Computed values

Compound; Space group; Theory; Volume per atom [A^3/atom]; experimental value
CaCN2; R-3m; DFT (PBEsol); 14.3; volume = 14.54 Å³/atom (diffraction)